Simulation summary

* Hf5Bi4 (I4/m): r²SCAN+rVV10 calculated band gap 0.0 eV
* monoclinic BaSi2O5: G0W0 with spin-orbit coupling calculated band gap 8.0 eV
* Ba4Zn3Ga (Pmm2): r²SCAN+rVV10 calculated band gap 0.0 eV
* LaAuSn (P63mc): DFT (r2SCAN) calculated band gap 0.0 eV
* scheelite-type HoVO4: DFT (r2SCAN) (remark: 4f levels left out) calculated band gap 3.1 eV [measured: HoVO4 (I41/amd): band gap 3.79 eV (optical absorption)]
* SrLa8Ir4 (C2/m): DFT (r2SCAN) calculated band gap 0.0 eV
* RbAuPb2 (Cmcm): DFT (r2SCAN) calculated band gap 0.0 eV
* CuZn2AlTe4 (I-42m): r²SCANh calculated band gap 2.2 eV
* CaGd2Te4 (I-42d): hybrid DFT (HSE06) calculated band gap 1.8 eV
* SnO2 (I-42d): hybrid DFT (HSE06) calculated band gap 4.0 eV [measured: SnO2 (P42/mnm): band gap 3.7 eV (n-type)]
* CaCu2O2 (P4_12_12): hybrid DFT (HSE06) calculated band gap 3.1 eV
* Sr2CaAs2 (Ibam): hybrid DFT (HSE06) calculated band gap 1.7 eV
* BaLaMgRuO6 (F-43m): DFT (r2SCAN) calculated band gap 1.0 eV
* Ag2SnSeS2 (Cmc21): an optimally tuned hybrid with spin-orbit coupling calculated band gap 1.2 eV
* OsAsP (P2/m): an optimally tuned hybrid with spin-orbit coupling calculated band gap 0.9 eV
* BiScS3 (P2_1/m): hybrid DFT (HSE06) calculated band gap 1.9 eV
* MgGa2SnN4 (I-42m): G0W0 with spin-orbit coupling calculated band gap 2.7 eV
* Sc2MoO6 (P4_2/mnm): hybrid DFT (HSE06) calculated band gap 3.1 eV
* CaSn(AsO4)2 (C2/m): hybrid DFT (HSE06) calculated band gap 4.3 eV
* CdSnAsP (Cc): hybrid DFT (HSE06) calculated band gap 0.7 eV
* Ca2ZrO4 (Pbam): DD-r²SCANH with spin-orbit coupling calculated band gap 6.7 eV
* Sn5Te6 (R-3m): DFT (r2SCAN) calculated band gap 0.0 eV
* Cu2HgO2 (P4_32_12): hybrid DFT (HSE06) calculated band gap 1.2 eV
* NdZnGa3 (I-4m2): DFT (r2SCAN) (remark: 4f levels left out) calculated band gap 0.0 eV
* hexagonal Li2O2 (P63/mmc): DD-RSH-CAM calculated band gap 7.3 eV [measured: optical gap 3.0 eV (powder, 295 K, UV/Vis diffuse reflectance)]
* Y3GaS2 (C2/m): hybrid DFT (HSE06) calculated band gap 0.0 eV
* CdInAsS (Pmn2_1): hybrid DFT (HSE06) calculated band gap 0.8 eV
* La4Al3O10 (I4/mmm): DFT-PBEsol calculated band gap 0.0 eV
* Sr3MoO6 (Cmc2_1): DFT (r2SCAN) calculated band gap 1.8 eV
* K2CdSnO4 (C2): TASK calculated band gap 3.3 eV
* Rb3MnO3 (P21/c): hybrid DFT (HSE06) calculated band gap 3.0 eV
* BeTe (F-43m): DD-r²SCANH with spin-orbit coupling calculated band gap 2.7 eV [measured: band gap 2.8 eV]